{"compound": "Au2NiSn intermetallic", "space_group": "P4/nmm", "method": "HSE06", "remark": "doubtful: it relaxed to a cell whose proportions differ from the given one's by over 8%", "volume [Å³/atom]": 16.6}
{"compound": "SrCaPdNiAs4", "space_group": "P1", "system": "-0.5% uniaxial strain along [100]", "method": "MACE-MPA-0 (machine-learned potential)", "volume [Å³/atom]": 20.7}
{"compound": "ZnTe (zinc telluride)", "space_group": "P6_3/mmc", "system": "started as Cmcm", "method": "PET-MAD-S 1.6 (machine-learned potential)", "volume [Å³/atom]": 29.4, "measured": "ZnTe (F-43m): volume 28.22 Å³/atom (diffraction)"}
{"compound": "MgAl2SnO6", "space_group": "P-3m1", "system": "at 4.5 GPa", "method": "r2SCAN+D3(BJ)", "volume [Å³/atom]": 10.5}
{"compound": "U3Ru2NiAl3 intermetallic", "space_group": "P-62m", "method": "r2SCAN", "remark": "doubtful", "volume [Å³/atom]": 18.2}
{"compound": "Na3CrF6 (sodium chromium fluoride)", "space_group": "P-31c", "method": "r2SCAN", "volume [Å³/atom]": 13.4, "measured": "Na3CrF6 (P21/c): volume 12.39 Å³/atom (diffraction)"}
{"compound": "Nb11W", "space_group": "Immm", "system": "-0.75% uniaxial strain along [010]", "method": "r2SCAN", "volume [Å³/atom]": 17.8}
{"compound": "Al2CdGeO6", "space_group": "P-3m1", "method": "r2SCAN+D3(BJ)", "volume [Å³/atom]": 11.1}
{"compound": "Rh", "system": "+2.4% uniaxial strain along [111]", "method": "r2SCAN", "volume [Å³/atom]": 13.9, "measured": "unstrained Rh (Fm-3m): volume 13.75 Å³/atom (diffraction)"}
{"compound": "Ga5N3Se3", "space_group": "Pmm2", "method": "r2SCAN", "volume [Å³/atom]": 16.3}
{"compound": "Sc2SmO4Cl", "space_group": "P4/mmm", "method": "HSE06", "volume [Å³/atom]": 15.5}
{"compound": "Zr2NiSi3 (zirconium nickel silicide)", "space_group": "P6_3/mmc", "method": "vdW-DF3-opt1", "volume [Å³/atom]": 14.6}